Calculated properties

We ran hybrid DFT (HSE06) on Mg4RhPd2Au (R-3m) and found that its V/N is 15.9 Å³ per atom.

When AsPO2F6 (P-1) (at a pressure of 2 GPa) is calculated with PET-OMAD-S+D3(BJ) (machine-learned potential), the V/N is 12.0 Å³ per atom.

We ran DFT-PBEsol on WVSiGe3 (Amm2) and found that its V/N is 14.2 Å³ per atom.

When Ag2GaBSe4 (I-4) is calculated with mBEEF, the V/N is 22.3 Å³ per atom.

When PdSn2 (I41/acd) is measured, the volume is 21.37 Å³/atom (diffraction). When PdSn2 (Fm-3m) is calculated with MS-B86bl, the V/N is 22.5 Å³ per atom.

In experiments on BeO (P63mc), the volume is 6.90 Å³/atom (diffraction). We ran HISS+SOC on wurtzite beryllium oxide (P63mc) and found that its V/N is 6.8 Å³ per atom.

When YRhH6 (R-3m) is calculated with DFT-PBEsol, the V/N is 7.9 Å³ per atom.

When FeIr7 (Fm-3m) (at a pressure of 20 GPa) is calculated with hybrid DFT (HSE06) (remark: not the ground state), the V/N is 13.3 Å³ per atom.

We ran vdW-DF-cx on Ca4BiTe2I (I4/mmm) and found that its V/N is 32.4 Å³ per atom.

We ran DFT (r2SCAN) on Mg4TeO3 (P63mc) and found that its V/N is 16.0 Å³ per atom.

Experimentally, unstrained GeO2 (P42/mnm) has a volume of 9.20 Å³/atom (diffraction). We ran MACE-MPA-0 (machine-learned potential) on cristobalite-type germanium dioxide (P41212) ((100)-plane biaxial strain: -1.5%) and found that its V/N is 15.7 Å³ per atom.

In the lab, Fe3Ga (Pm-3m) shows a volume of 12.45 Å³/atom (diffraction). We ran DFT (r2SCAN) on Fe3Ga (Immm) and found that its V/N is 12.2 Å³ per atom.

We ran MS1 on Zr2CSb (R-3m) and found that its V/N is 18.1 Å³ per atom.

When Mg2AlBiO6 (R3) is calculated with SevenNet-l3i5 (machine-learned potential), the V/N is 11.1 Å³ per atom.

We ran optB88-vdW on TaRhNiCu (I-4m2) and found that its V/N is 13.6 Å³ per atom.

When ScTeSe (Cm) is calculated with DFT (LDA), the V/N is 25.4 Å³ per atom.

When Ba2Zn4AlGaSn2 (Amm2) is calculated with PET-OMat-S (machine-learned potential), the V/N is 24.7 Å³ per atom.

We ran DFT (r2SCAN) on TiMo3 (Fm-3m) and found that its V/N is 15.6 Å³ per atom.

When Li3UO4 (I4/mmm) is calculated with DFT-PBEsol, the V/N is 10.3 Å³ per atom.

We ran PET-OMAD-S (machine-learned potential) on BaRh2Sn (R-3m) (uniaxial strain ∥ [0001]: +0.75%) and found that its V/N is 24.2 Å³ per atom.

We ran DFT-PBEsol on Y2CuAl3 (Cm) and found that its V/N is 19.8 Å³ per atom.

We ran r2SCAN+SOC on LiNaGeF6 (P312) and found that its V/N is 11.8 Å³ per atom.

We ran DFT (r2SCAN) on V4Rh (C2/m) and found that its V/N is 13.2 Å³ per atom.

We ran DFT (r2SCAN) on Hf3Sc3Ru4Ga2 (I4/mmm) and found that its V/N is 17.2 Å³ per atom.